Simulation summary

Within r2SCAN, MnCoGe in P63mc is found to have a volume of 13 Å³/atom.

Within r2SCAN, Ca3Sc(BO3)3 in R-3 is found to have a volume of 12 Å³/atom.

Within r2SCAN, TiPt12In3 in P4/mmm is found to have a volume of 16 Å³/atom.

Within r2SCAN, Mg3Au in P63/mmc is found to have a volume of 20 Å³/atom. As measured, Mg3Au (P63/mmc) has a volume of 19.72 Å³/atom (diffraction).